Computed values

PBEsol gives cubic Ac2MgIn (Fm-3m, cubic) a theoretical E_gap of 0.0 eV.
HSE06 gives KVCl6 (R-3) a theoretical E_gap of 1.9 eV.
HSE06 predicts that ScAsS3 (P21/m) has a theoretical E_gap of 1.0 eV.
HSE06 predicts that orthorhombic lanthanum indium oxide (Pnma, orthorhombic) has a theoretical E_gap of 4.3 eV.
r2SCAN+U predicts that orthorhombic BaCr2O4 (Pmmn, orthorhombic) has a theoretical E_gap of 2.6 eV.
HSE06 predicts that hexagonal gadolinium(III) oxide has a theoretical E_gap of 5.6 eV. In experiments on Gd2O3 (Ia-3), the band gap is 5.4 eV (at an unstated temperature).
HSE06 predicts that orthorhombic KSiAsTe (Pca2_1, orthorhombic) has a theoretical E_gap of 2.1 eV.
r2SCAN+U predicts that tetragonal barium molybdate(VI) has a theoretical E_gap of 4.5 eV. Measurements on it find an optical gap of 4.47 eV (scheelite, powder, ball-milled 30 min at 850 rpm, crystallite size 27 nm, UV-Vis absorption).
HSEsol gives Al2Ti2GeO9 (C2/c) a theoretical E_gap of 4.5 eV.
HSE06 predicts that LuTiTaO6 (P21/c) has a theoretical E_gap of 5.3 eV.
r2SCAN predicts that tetragonal TiVON (P4/mmm, tetragonal) has a theoretical E_gap of 0.0 eV.
HSE06 gives monoclinic HfZrCl8 (P2, monoclinic) a theoretical E_gap of 4.9 eV.
DD-r2SCANH with spin-orbit coupling predicts that trigonal Cs4BaSr3As4O12 (P3, trigonal) has a theoretical E_gap of 5.8 eV.
DD-RSH-CAM with spin-orbit coupling predicts that monoclinic Zn2HfTiN4 (Pc, monoclinic) has a theoretical E_gap of 4.2 eV.
HSE06 predicts that rhombohedral PtSn3Se4S4 (R-3m, rhombohedral) has a theoretical E_gap of 0.8 eV.
r2SCAN+rVV10 predicts that hexagonal In2S3 (indium sulphide) (P6_3mc, hexagonal) has a theoretical E_gap of 1.1 eV. When In2S3 (β, I41/amd) is measured, the band gap is 2.0 eV.